DFT results

At the DFT-HSE06 level, the point defect O_F in cubic perovskite cesium strontium fluoride (1 in 21) shows a computed widest gap near the Fermi level of 3.638 eV, a computed gap between filled and empty levels of 3.638 eV, a net spin moment of the cell of 1 μB and a largest spin moment on one atom of 0.927 μB. At the DFT-PBEsol level, the point defect Sc_Ti in zinc orthotitanate (P4322) (1 in 4) (remark: doubtful) shows a net spin moment of the cell of 0.408 μB and a largest spin moment on one atom of 0.034 μB. At the DFT-HSE06 level, ZrMo2B4(100) surface (Immm) (7.8 Å film) (remark: doubtful: it includes the strain energy of another functional's geometry) shows a surface energy of 3.33 J/m2. At the DFT (LDA) level, ordered K0.5Na0.5CuTe(11-20) surface (P-3m1) (8.8 Å film) (remark: doubtful: it includes the strain energy of another functional's geometry) shows a surface energy of 0.53 J/m2. At the DFT-HSE06 level, the point defect v_Bi⁰ (site 2 of 3) in Ba5Bi3O (Fmmm) (36-atom cell) (remark: doubtful: a missing or small moment may come from starting with too little spin, or none) shows a computed gap between filled and empty levels of 0.000 eV. At the DFT-r2SCAN level, the point defect Lu_La (12-fold site) in La5Ag2Sn (I4/mcm) (1 in 20) shows a substitution energy of 0.18 eV. According to PET-OMat-S (machine-learned potential), CaMg5AlGa (C2/c) has a volume of 23.6 Å³/atom. At the PET-OMat-S (machine-learned potential) level, Pd substituting for Ti in rock-salt TiN (Fm-3m) (1 in 27) shows a substitution energy of 5.89 eV. At the HISS level, ordered Hf0.5Zr0.5Ga(110) surface (I41md) (8.1 Å film) shows a work function of 4.49 eV. At the TM level, La2BiSbO4Te2 (Amm2) shows a volume of 20.3 Å³/atom. At the DFT-r2SCAN level, the point defect Ag_Au (next to 5 Au, 4 Sc and 1 V) in ScVAu4 (P4/mmm) (1 in 16) shows a lattice constant a of 3.479 Å, a lattice constant c of 8.641 Å, a mean distance from the doped site to its 10 nearest neighbours of 2.867 Å and a change in volume per atom of -0.110 %. According to DFT-r2SCAN, SrAgBi(11-20) surface (P63mc) (4.9 Å film) (remark: doubtful: it includes the strain energy of another functional's geometry) has a surface energy of 0.70 J/m2. At the DFT-HSE06 level, Ti2WNi(110) surface (P4/mmm) (10.9 Å film) (remark: doubtful: it includes the strain energy of another functional's geometry) shows a surface energy of 2.52 J/m2. According to r2SCAN+SOC, the point defect Zn_Al in Pt2CuAl (P4/mmm) (1 in 8) has a density of states within about 0.4 eV of the Fermi level of 0.233 states/eV per atom. According to DFT-r2SCAN, Rh2CoAl3 (P4/mmm) has a lattice constant a of 2.944 Å and a lattice constant c of 8.739 Å. At the DFT-r2SCAN level, SrMg2Ag2Sn2 (R-3m) shows a density of states within about 0.4 eV of the Fermi level of 0.221 states/eV per atom. At the DFT-r2SCAN level, Mg substituting for In in Ti4InSnC2 (P-6m2) (1 in 4) shows a density of states within about 0.4 eV of the Fermi level of 0.408 states/eV per atom. According to rVV10, the point defect Pb_Bi⁰ in PbBi2Po4 (R-3m) (28-atom cell, from the pure elements) has a formation energy of 0.10 eV. At the DFT-HSE06 level, Ru3Al2Si (P2/m) shows a computed band gap of 0.00 eV. At the TM level, La4CoSnBi (P21/m) shows a density of states within about 0.4 eV of the Fermi level of 0.669 states/eV per atom. At the MACE-MPA-0 (machine-learned potential) level, ordered GeS0.4Se0.2Te0.4 (Cm) shows a shear modulus (Hill average) of 15.53 GPa, a Young's modulus (Hill average) of 40.30 GPa, a Poisson's ratio (Hill average) of 0.297, a longitudinal speed of sound in a polycrystal of 3.266 km/s, a transverse speed of sound in a polycrystal of 1.755 km/s and an elastic Debye temperature of 199.3 K. According to HSEsol, Mn4InCo7Si4 (Fd-3m) (far pair) has a density of states within about 0.4 eV of the Fermi level of 0.196 states/eV per atom, a spin polarisation near the Fermi level of 28.63 %, a net spin moment of the cell of 46.21 μB and a largest spin moment on one atom of 3.710 μB. According to r2SCAN+SOC, the (100) surface of HfNb2Ga2 (P4/mbm) (17.5 Å film) has a density of states within about 0.2 eV of the Fermi level of 0.800 states/eV per atom. At the DFT-HSE06 level, Sr substituting for Ba in BaPt4In (F-43m) (1 in 4) shows a density of states within about 0.4 eV of the Fermi level of 0.279 states/eV per atom. According to HSE06+D3, ordered W0.5Mo0.5SSe (P-6m2) has a computed widest gap near the Fermi level of 0.800 eV and a computed gap between filled and empty levels of 0.800 eV. As measured, W0.5Mo0.5SSe (alloy, P63/mmc) has an optical gap of 1.74 eV (nanostructure, UV-Vis absorbance). At the r2SCAN+rVV10 level, the point defect Hf_Ti in β-Ti3Au (Pm-3n) (1 in 24) shows a substitution energy of 0.24 eV. At the DFT-r2SCAN level, Li5CaZn5Sn (Cm) shows a volume of 17.5 Å³/atom. At the vdW-DF2 level, AgCoF4(010) surface (Cmmm) (14.5 Å film) (remark: not the ground state; doubtful) shows a work function of 7.56 eV. At the DFT-r2SCAN level, the (010) surface of TiTa2Mo (Immm) (9.2 Å film) shows a surface energy of 2.40 J/m2. At the PBEsol+SOC level, the point defect v_Cd⁰ in CdSnWO6 (P42nm) (36-atom cell) shows a net spin moment of the cell of 0.065 μB and a largest spin moment on one atom of 0.013 μB. According to vdW-DF2, the point defect P_Te (site 1 of 3) in ordered Cd0.5Hg0.5S0.25Te0.75 (Pmm2) (1 in 12) (remark: doubtful: it includes the strain energy of another functional's geometry) has a substitution energy of 1.14 eV. According to N12-SX, Na substituting for Sr in SrTa2O6 (Pnma) (1 in 4) (remark: doubtful: a hybrid seldom loses a moment, so this one has probably kept a false state from its start) has a computed widest gap near the Fermi level of 4.806 eV, a computed gap between filled and empty levels of 0.000 eV, a net spin moment of the cell of 0.000 μB and a largest spin moment on one atom of 0.007 μB. In experiments on undoped SrTa2O6 (orthorhombic, Pnma), the band gap is 4.4 eV.